{"formula": "Rb2Pm2NpS6", "sg": "C2/m, monoclinic", "xc": "r2SCAN+rVV10", "V/N [Å³ per atom]": 31}
{"formula": "Ba3In2MoO9", "sg": "Immm", "xc": "r²SCAN", "V/N [Å³ per atom]": 14}
{"formula": "Sc12Ni5Zn", "sg": "Immm, orthorhombic", "xc": "r²SCAN", "V/N [Å³ per atom]": 19}
{"formula": "SrPdSi", "sg": "P2_1/c, monoclinic", "xc": "r²SCAN", "V/N [Å³ per atom]": 23}
{"formula": "C15H12N2OS", "sg": "P-1, triclinic", "xc": "r2SCAN+rVV10", "V/N [Å³ per atom]": 10}
{"formula": "Ba3Ca2Bi3", "sg": "P6_3/mcm, hexagonal", "xc": "r2SCAN+rVV10", "V/N [Å³ per atom]": 39}
{"formula": "C14H14Zr", "sg": "Cc, monoclinic", "xc": "r2SCAN+rVV10", "V/N [Å³ per atom]": 9}
{"formula": "SrZnAsBr", "sg": "R-3m, rhombohedral", "xc": "r2SCAN+rVV10", "V/N [Å³ per atom]": 27}
{"formula": "RbTlFe2Br8", "sg": "P-1, triclinic", "xc": "r2SCAN+U+rVV10", "V/N [Å³ per atom]": 36}
{"formula": "CuCrF6", "sg": "P-1", "xc": "r2SCAN+U", "V/N [Å³ per atom]": 12}
{"formula": "PuHCl4", "sg": "P-1", "xc": "r2SCAN+rVV10", "V/N [Å³ per atom]": 24}
{"formula": "CuGa", "sg": "P6/mmm, hexagonal", "xc": "r²SCAN", "V/N [Å³ per atom]": 15}
{"formula": "BaPdAg2Ga4", "sg": "R-3m, rhombohedral", "xc": "r²SCAN", "V/N [Å³ per atom]": 21}
{"formula": "MoRhPt", "sg": "Imm2, orthorhombic", "xc": "r²SCAN", "V/N [Å³ per atom]": 15}
{"formula": "Ba6Rh2AsBr3", "sg": "C2/m, monoclinic", "xc": "r2SCAN+rVV10", "V/N [Å³ per atom]": 36}
{"formula": "Ti5RuPd4", "sg": "P4/mmm, tetragonal", "xc": "r²SCAN", "V/N [Å³ per atom]": 15}
{"formula": "C6H8Li2O4", "sg": "P-1, triclinic", "experiment": "volume = 9.01 Å³/atom (120 K, diffraction)", "xc": "r2SCAN+rVV10", "V/N [Å³ per atom]": 9}
{"formula": "Ba2ZrO3", "sg": "Immm, orthorhombic", "xc": "r²SCAN", "V/N [Å³ per atom]": 19}
{"formula": "ZrNiSi2", "sg": "Cmcm, orthorhombic", "xc": "r²SCAN", "V/N [Å³ per atom]": 15}
{"formula": "K7Au3O2", "sg": "I4/mmm, tetragonal", "xc": "r²SCAN", "V/N [Å³ per atom]": 30}
{"formula": "Cs4La3USe8", "sg": "R-3m, rhombohedral", "xc": "r2SCAN+rVV10", "V/N [Å³ per atom]": 35}
{"formula": "Na2PuSnCl8", "sg": "P2/m, monoclinic", "xc": "r2SCAN+U", "V/N [Å³ per atom]": 28}
{"formula": "EuLu2Se3", "sg": "P-3m1, trigonal", "xc": "r²SCAN", "V/N [Å³ per atom]": 24}
{"formula": "La8CoNi2Ir", "sg": "P2/m", "xc": "r²SCAN", "V/N [Å³ per atom]": 31}
{"formula": "YInTeO6", "sg": "P312, trigonal", "xc": "r²SCAN", "V/N [Å³ per atom]": 13}
{"formula": "Ti2Au3Zn", "sg": "P-3m1, trigonal", "xc": "r²SCAN", "V/N [Å³ per atom]": 17}
{"formula": "Na6ICl5", "sg": "C2/m, monoclinic", "xc": "r2SCAN+rVV10", "V/N [Å³ per atom]": 23}
{"formula": "Mn3Pd12Zn", "sg": "P4/mmm, tetragonal", "xc": "r²SCAN", "V/N [Å³ per atom]": 15}
{"formula": "Ba3Sr6Mg", "sg": "P21/m", "xc": "r²SCAN", "V/N [Å³ per atom]": 57}
{"formula": "La2Cu3Ga5", "sg": "Ibam, orthorhombic", "xc": "r²SCAN", "V/N [Å³ per atom]": 19}
{"formula": "Y4SnBiN", "sg": "Cmcm, orthorhombic", "xc": "r2SCAN+rVV10", "V/N [Å³ per atom]": 25}
{"formula": "Sr2NiRh3", "sg": "R-3m, rhombohedral", "xc": "r²SCAN", "V/N [Å³ per atom]": 18}